Simulation summary

Q: What does rigid-ion Morse (force field) give for Ca6SnO8 [Fm-3m] (remark: without LO-TO splitting)?
A: The ω_max(Γ) is 668 1/cm.

Measurements on GeO2 (rutile-type, P42/mnm) find a highest zone-centre phonon of 873 cm⁻¹ (300 K, micro-Raman spectroscopy).
Q: What does PBEsol give for α-cristobalite GeO2 [P41212] (remark: without LO-TO splitting)?
A: The ω_max(Γ) is 909 1/cm.

Task: estimate the PBEsol result for RuIn3 [P42/mnm] (+1.6% uniaxial strain along [110]) (remark: without LO-TO splitting).
Answer: ω_max(Γ) 248 1/cm

Task: estimate the Stillinger-Weber (force field) result for Cd3 Hg2 S2 Te3 [Imm2, #44] (remark: without LO-TO splitting).
Answer: ω_max(Γ) 350 1/cm

Task: estimate the PET-OMat-S (machine-learned potential) result for Cu1 In1 Ni2 [I4̄m2, #119] (remark: without LO-TO splitting).
Answer: ω_max(Γ) 233 1/cm

Task: estimate the PBEsol result for In1 Mg4 Nb1 O8 [F4̄3m, #216] (remark: without LO-TO splitting).
Answer: ω_max(Γ) 784 1/cm

Task: estimate the PBEsol result for Al2 B4 Hf3 [R32, #155] (+1.6% [11̄00] uniaxial strain) (remark: without LO-TO splitting).
Answer: ω_max(Γ) 743 1/cm

Q: What does PBEsol give for Ca6 S2 Se3 [C2/m, #12] (remark: without LO-TO splitting)?
A: The ω_max(Γ) is 249 1/cm.

Task: estimate the PET-MAD-S 1.6 (machine-learned potential) result for K2 P1 Rb1 [Fm3̄m, #225] (remark: without LO-TO splitting).
Answer: ω_max(Γ) 140 1/cm

Task: estimate the rVV10 result for TiSnS4 [P3m1] (-3% biaxial strain in the (0001) plane) (remark: without LO-TO splitting).
Answer: ω_max(Γ) 372 1/cm

Q: What does PBEsol give for Mg4ZnO5 [Immm] (-1% biaxial strain in the (010) plane) (remark: without LO-TO splitting)?
A: The ω_max(Γ) is 626 1/cm.

Task: estimate the PET-MAD-S 1.6 (machine-learned potential) result for Be3 Mg3 Se4 Te2 [P3m1, #156] (remark: without LO-TO splitting).
Answer: ω_max(Γ) 535 1/cm

Task: estimate the HSE06 result for C1 Pb1 Si1 Sn1 [R3m, #160] (remark: without LO-TO splitting).
Answer: ω_max(Γ) 819 1/cm

Q: What does PBE0 give for Ba1 Ca2 O6 Se1 [R3̄, #148] ((0001) in-plane biaxial strain of +2%) (remark: without LO-TO splitting)?
A: The ω_max(Γ) is 690 1/cm.

Task: estimate the r2SCAN result for Hf1 Ni1 Ru1 Si2 [I4̄m2, #119] (remark: without LO-TO splitting).
Answer: ω_max(Γ) 540 1/cm

Task: estimate the PBEsol result for Na2BaS2 [P-3m1] (remark: without LO-TO splitting).
Answer: ω_max(Γ) 220 1/cm

Task: estimate the MACE-MPA-0 (machine-learned potential) result for Nb1 Ni1 V2 [P4/mmm, #123] (remark: without LO-TO splitting).
Answer: ω_max(Γ) 224 1/cm

Q: What does r2SCAN give for beta-molybdenum digermanide [I4/mmm, #139] ([001], [100] shear strain component = +3%) (remark: without LO-TO splitting)?
A: The ω_max(Γ) is 266 1/cm.

Task: estimate the PBEsol result for CdGa4Sb4Se [R3m] (remark: without LO-TO splitting).
Answer: ω_max(Γ) 237 1/cm

Task: estimate the PBEsol result for Al1 O1 Sc3 [Cmmm, #65] (remark: without LO-TO splitting).
Answer: ω_max(Γ) 511 1/cm

Task: estimate the MACE-MPA-0 (machine-learned potential) result for In1 Sc8 Zn1 Zr2 [I4/mmm, #139] (remark: without LO-TO splitting).
Answer: ω_max(Γ) 198 1/cm

Task: estimate the HSE06 result for Au1 In1 O4 Ra2 [P4/mmm, #123] ((110) in-plane biaxial strain of +1.5%) (remark: without LO-TO splitting).
Answer: ω_max(Γ) 610 1/cm

Q: What does r2SCAN give for K2NiF4-type Rb₂MgF₄ [I4/mmm, #139] (remark: without LO-TO splitting)?
A: The ω_max(Γ) is 428 1/cm.

Q: What does HSE12s give for Ca1 Pt3 Sc2 [P4/mmm, #123] (remark: without LO-TO splitting)?
A: The ω_max(Γ) is 263 1/cm.